Formula	Space group	System	Method	Remark	Result	observed
ordered Sr0.5Ca0.5TiO3	No. 121	biaxially strained by +0.8% in the (001) plane	LDA	-	calculated band gap 2.1 eV	-
Pb3Mg	No. 187	-	GGA-PBE	-	bulk modulus 38 GPa	-
TaVO5	Pm	at 1.5 GPa	r2SCAN+rVV10	-	hole mass (harmonic mean over directions) 1.915 m_e	-
W3Mn3B4	Amm2	+1% uniaxial strain along [001]	optB86b-vdW	-	density of states within about 0.2 eV of the Fermi level 0.564 states/eV per atom; spin polarisation near the Fermi level 16.10 %; largest spin moment on one atom 1.917 μB	-
Al2YTiO6	No. 164	-	GGA-PBE	-	volume 11 Å³/atom	-
gallium(II) sulfide	-	two-dimensional crystal, uniaxially strained in-plane by +1%, normal to a shortest lattice vector, remaining dimensions unchanged	RPBE	without LO-TO splitting	highest zone-center phonon 344 cm-1	-
ordered Ge0.625Sn0.375	No. 156	biaxially strained by -1% in the (11-20) plane	GGA-PBE	-	volume 28 Å³/atom	-
delta2-molybdenum mononitride	-	under an applied pressure of 2.5 GPa	GGA-PBE	without LO-TO splitting	highest zone-center phonon 614 cm-1	-
silicon-III	-	-	GGA-PBE	doubtful	elastic Debye temperature 633.0 K	Debye temperature = 517 K (polycrystal, calorimetric, low-temperature heat capacity)
RhCoLi2O4	No. 12	(100) in-plane biaxial strain of -1.5%, no out-of-plane cell relaxation	SCAN	-	calculated smallest direct gap 1.796 eV	-
sodium carbonate	No. 12	-	HSE	-	calculated band gap 5.9 eV	-
InMoTa2	No. 225	-	GGA-PBEsol	-	formation energy 0.2 eV/atom	-
CrNaTeS4	No. 10	-	r²SCAN	-	magnetic moment 0.4 μB/atom	-
Ru3Sr2BaO9	No. 123	biaxially strained by -1% in the (100) plane	MACE-MPA-0 (machine-learned potential)	-	volume 13 Å³/atom	-
Cu2Ag3Co	No. 99	under an applied pressure of 4.5 GPa	GGA-PBE	doubtful	longest distance from Co to its first shell of neighbours 3.036 Å	-
ordered In0.75Ga0.25N	No. 6	biaxially strained by +1% in the (001) plane	GGA-PBE	-	volume 15 Å³/atom	-
Li2H2OTe	Pm	-	GGA-PBEsol	-	formation energy -0.9 eV/atom	-
ordered Sc0.4In0.2Al0.4N	No. 166	+2% [0001] uniaxial strain	GGA-PBEsol	without LO-TO splitting	highest zone-center phonon 702 cm-1	-
ordered Sn0.75Si0.25O2	No. 10	cell parameters taken from Sn3GeO8	GGA-PBE	-	electron effective mass 0.18 m_e	-
InTe	R3m	-	r2SCAN+D3(BJ)	-	volume 36 Å³/atom	InTe (Fm-3m): volume = 29.22 Å³/atom (diffraction)
4H-SiC	P63mc	-2.4% biaxial strain in the (0001) plane	GFN1-xTB (tight binding)	-	calculated smallest direct gap 3.042 eV	unstrained SiC (3C, F-43m): smallest direct gap = 6.0 eV (298 K)
ordered PbZr0.5Ti0.5O3	No. 123	-	GGA-PBEsol	-	electron effective mass 0.27 m_e	-
Tl3PBr6	No. 225	-	SevenNet-0 (machine-learned potential)	-	formation energy -0.6 eV/atom	-
3C-aluminum nitride	-	(110) in-plane biaxial strain of +1.6%, no out-of-plane cell relaxation	GGA-PBEsol	-	calculated band gap 3.1 eV	unstrained AlN (zincblende, F-43m): band gap = 5.34 eV
Ta5P6	No. 193	biaxially strained by +1.5% in the (10-10) plane	MACE-MPA-0 (machine-learned potential)	-	volume 17 Å³/atom	-
CuAu-ordered GaP0.5As0.5	-	biaxially strained by +0.8% in the (001) plane	MACE-MPA-0 (machine-learned potential)	-	energy relative to the unstrained cell 1.053 meV/atom; mean in-plane stress, positive in tension 0.939 GPa	-
WSeTe	No. 187	-	PBE+D3(BJ)	-	volume 22 Å³/atom	-
InTiN2	No. 12	+1% [010] uniaxial strain	MACE-MPA-0 (machine-learned potential)	-	energy relative to the unstrained cell 0.786 meV/atom; uniaxial stress, positive in tension 2.178 GPa	-
Al3ZnTiZr3	No. 6	-	GGA-PBE	-	formation energy -0.4 eV/atom	-
copper gallium sulfide	No. 156	biaxially strained by +1% in the (10-10) plane	LDA	-	calculated band gap 0.0 eV	unstrained CuGaS2 (I-42d): band gap = 2.4 eV
PbGe2Si7	No. 160	-	revPBE	-	density of states within about 0.2 eV of the Fermi level 0.101 states/eV per atom	-
ordered Ge0.25Si0.75C	No. 156	-	PET-MAD-S 1.6 (machine-learned potential)	-	volume 11 Å³/atom	-